Calculated properties

| Compound | Space group | System | Method | Result | measured |
|---|---|---|---|---|---|
| ZrTiN₂ | P3̄m1 | in the ZrMoN₂ lattice | GGA-PBEsol | average nearest-neighbor distance ⟨dNN⟩ 2.182 Å; mean Ti-site bond distance (CN = 6) 2.128 Å | - |
| AlSb | Cmcm | - | PET-MAD-S 1.6 (machine-learned potential) | formation energy 0.09 eV per atom | AlSb (F-43m): formation enthalpy -50.4 kJ/mol (298 K, tabulated standard enthalpy) |
| Rb₂Pd₃Se₄ | Fddd | - | GGA-PBEsol | volume per atom 26.3 Å3/atom | - |
| LaYSc₂O₆ | R32 | - | vdW-DF-C09 | conduction-band effective mass 0.85 m0 | - |
| B₂NP | R3m | - | GGA-PBE | orientationally averaged effective hole mass (harmonic average) 0.301 m0; arithmetic mean of the Voigt and Reuss shear moduli 183.0 GPa; Young's modulus E in the Hill approximation 426.9 GPa; C11 425.3 GPa; C12 99.34 GPa | - |
| CaFeF₄ | I4/mcm | - | r2SCAN meta-GGA | maximum local spin moment 3.700 μ_B | - |
| MoTe2 | - | sheet, +1.6% uniaxial strain in its plane, at right angles to a shortest lattice vector, other dimensions held | DFT-LDA | wavenumber of the lowest-lying optical phonon at the Brillouin zone centre (negative if imaginary) 119.2 cm^-1 | - |
| baddeleyite-type TaNO | - | uniaxially strained by -3.6% along [001] | r2SCAN meta-GGA | volume per atom 10.5 Å3/atom | unstrained TaNO (P21/c): volume 10.76 Å³/atom (diffraction) |